Calculated properties

| Crystal | Space group | Case | measured | Theory | Remark | Result |
|---|---|---|---|---|---|---|
| AlZn$_4$Pd$_5$ | No. 123 | (110)-oriented surface, 4.4 Å film | - | HSE | - | DOS near E$_F$ (about ±0.2 eV) 0.341 states/eV per atom |
| GaBa$_2$LiS$_4$ | No. 11 | O substituting for S (OS) (site 1 of 3), 1 in 16 | undoped GaBa2LiS4 (P21/m): band gap 3.54 eV (diffuse reflectance) | DD-PBE0 | - | calculated maximum bandgap in the neighbourhood of the Fermi energy 3.696 eV; calculated occupied-unoccupied gap 3.696 eV |
| Au4Cu | I4/m | (100) surface, 12.8 Å film | - | r²SCAN | - | DOS near E$_F$ (about ±0.2 eV) 0.251 states/eV per atom |
| SnHfS$_2$ | No. 166 | (10-10)-oriented surface, 10.0 Å film | - | HSE | - | WF 4.4 eV |
| Ag2In4BiSbTe4 | C222 | - | - | PET-OMat-S (machine-learned potential) | - | polycrystalline shear modulus in the Voigt-Reuss-Hill approximation 13.67 GPa; aggregate Young's modulus Y (VRH) 36.18 GPa; maximum zone-centre vibrational frequency of the computational cell 163.3 cm-1; ΔH$_{mix}$ relative to AgIn$_2$SbTe$_2$ (I-4m2) and AgIn$_2$BiTe$_2$ (I-4m2) -0.062 meV/atom; Hill-averaged Poisson ratio 0.324; polycrystalline longitudinal sound velocity 3.006 km s⁻¹ |
| Al$_2$GaScN$_4$ | No. 65 | Ge substituting for Ga (GeGa), 1 in 4 | - | r²SCAN | - | lattice parameter a 5.993 angstrom; unit cell dimension b 8.408 angstrom; c 2.982 angstrom; mean dopant–neighbour distance over the 6 closest atoms 2.011 angstrom; relative variation of the volume per atom -0.263 % |
| Ga$_5$Co$_4$Fe | No. 123 | - | - | HSE | - | calculated band-gap energy 0.0 eV |
| CuIn2Sb2 | P21/c | - | - | PET-OMAD-S (machine-learned potential) | without LO-TO splitting | highest-frequency Γ mode without LO–TO splitting 174 cm-1 |